HfZrPtSe6 (space group P3m1)
functional: r²SCAN+rVV10
average volume per atom: 24.1 Å3/atom

chalcopyrite AgAlTe2, +0.8% strain applied along the [110] axis
functional: r²SCAN+SOC
average volume per atom: 30.8 Å3/atom
expt.: unstrained AgAlTe2 (I-42d): volume = 29.31 Å³/atom (diffraction)